According to PBEsol, Y6AgIn5 (Cmmm) has a volume of 25.2 Å³ per atom.
At the SG4 level, MgScRhPt (P4_2/mmc) shows a volume of 15.8 Å³ per atom.
At the r2SCAN level, Al4GaNP4 (Imm2) (under uniaxial strain of +1% in the [001] direction) shows a volume of 18.3 Å³ per atom.
According to rVV10, NiTa2Cl12 (P-1) (under uniaxial strain of -2.4% in the [100] direction) has a volume of 23.4 Å³ per atom.
According to HSE06, Na3FeO4 (I4/mmm) (remark: not the ground state) has a volume of 13.3 Å³ per atom.
According to rev-vdW-DF2, AlBN2 (P-6m2) has a volume of 12.4 Å³ per atom.
At the r2SCAN level, dimanganese nitride (P6_3/mmc) shows a volume of 8.6 Å³ per atom.
At the r2SCAN level, WSn2O6 (P4_2/mnm) shows a volume of 12.2 Å³ per atom.
According to PET-OMat-S (machine-learned potential), Zr3PbC (Cmcm) (under biaxial strain of -1.6% in the (010) plane) has a volume of 19.5 Å³ per atom.
At the WC level, magnesium boronitride (P4/mmm) shows a volume of 10.9 Å³ per atom. When Mg3BN3 (P63/mmc) is measured, the volume is 12.46 Å³/atom (diffraction).
At the PBEsol level, BeNaAgSiSe4 (I-4) (I-4 ordering, 100% unlike pairs) shows a volume of 22.5 Å³ per atom.
According to HSE06, Ni3Ga (I4/mmm) has a volume of 11.1 Å³ per atom.
At the PBEsol level, Ag2HgGeSe4 (Pmn2_1) shows a volume of 25.8 Å³ per atom.
According to r2SCAN, LaZn3O4 (Pm-3n) has a volume of 12.6 Å³ per atom.
According to rev-vdW-DF2, arsenic monoxide (Cmc2_1) (under 4.5 GPa) has a volume of 13.7 Å³ per atom.
At the MACE-MPA-0 (machine-learned potential) level, Sc3AsS3 (Cm) shows a volume of 29.0 Å³ per atom.
According to HSE06, Th2NAsO (P1) has a volume of 19.7 Å³ per atom.
At the SCAN level, tungstia (P6_322) shows a volume of 11.8 Å³ per atom. As measured, WO3 (P21/c) has a volume of 13.24 Å³/atom (diffraction).
At the HSE06 level, ScBi3Ru2O9 (C2/m) (under 15 GPa) shows a volume of 12.0 Å³ per atom.
At the GFN1-xTB (tight binding) level, Bi3SbSeTe5 (Pm) (-0.5% biaxial strain in the (001) plane) shows a volume of 29.2 Å³ per atom.
At the PET-OMat-S (machine-learned potential) level, MnAs2O6 (P-31m) shows a volume of 11.0 Å³ per atom.
At the PET-MAD-S 1.6 (machine-learned potential) level, ScAg2O4 (I4_1/a) (under uniaxial strain of +0.75% in the [001] direction) shows a volume of 11.5 Å³ per atom.
At the PET-OMat-S (machine-learned potential) level, Sc8Ru2ZnCu (I4/mmm) shows a volume of 20.2 Å³ per atom.
At the PBEsol level, PdNi4Cu4In3 (P3m1) (under 6 GPa) shows a volume of 12.9 Å³ per atom.
At the SevenNet-l3i5 (machine-learned potential) level, Fe3Co3Pd2 (Fmmm) shows a volume of 12.4 Å³ per atom.
At the r2SCAN level, Cr2Ga (I4/mcm) (remark: doubtful: it relaxed to a cell whose proportions differ from the given one's by over 8%) shows a volume of 13.4 Å³ per atom.
According to EAM (force field), FePd2Ni (P2/m) (under 4 GPa) has a volume of 12.9 Å³ per atom.
At the PET-OMat-S (machine-learned potential) level, Mg2TaO3 (P-3m1) shows a volume of 10.0 Å³ per atom.
According to PBEsol, ordered HgSe0.8Te0.2 (R3m) (under biaxial strain of -3% in the (0001) plane) has a volume of 29.1 Å³ per atom.
At the r2SCAN level, KTlI2 (R-3m) shows a volume of 44.4 Å³ per atom.
According to r2SCAN, Mg2ZnTe3 (Immm) has a volume of 25.5 Å³ per atom.
According to GFN1-xTB (tight binding), c-boron nitride (under biaxial strain of -1% in the (111) plane) has a volume of 5.8 Å³ per atom. Experiment gives unstrained BN (F-43m) a volume of 5.91 Å³/atom (diffraction).